Pr2CuO4 (I4/mmm): theory against experiment

Lattice constant c
- calculated, DFT (LDA): 11.6 Å
- calculated, DFT-PBEsol: 11.71 Å
- measured: 12.22 Å (298 K, powder XRD)

Volume
- calculated, DFT-r2SCAN: 13.27 Å³/atom
- calculated, MACE-MPA-0 (machine-learned potential): 14.25 Å³/atom
- calculated, DFT-PBEsol: 12.79 Å³/atom
- calculated, CHGNet 0.3.0 (machine-learned potential): 14.26 Å³/atom
- calculated, DFT (LDA): 12.41 Å³/atom
- calculated, PET-OMat-S (machine-learned potential): 14.22 Å³/atom
- measured: 13.69 Å³/atom (diffraction)

Lattice constant a
- calculated, DFT (LDA): 3.87 Å
- calculated, DFT-PBEsol: 3.91 Å
- measured: 3.962 Å (diffraction)
- measured: 3.96 Å (298 K, X-ray powder diffraction)
- measured: 3.95 Å (tetragonal)
- measured: 3.961 Å (298 K, powder XRD)